{"formula": "tetragonal LaOF", "sg": "P4/nmm, #129", "observed": "volume = 16.32 Å³/atom (diffraction)", "xc": "PBEsol", "volume [Å^3/atom]": 14}
{"formula": "tetragonal Rh2ZnGe", "sg": "P4/mmm, #123", "xc": "HSE06", "lowest Γ-point phonon frequency excluding acoustic modes (imaginary reported as negative) [1/cm]": 90.95}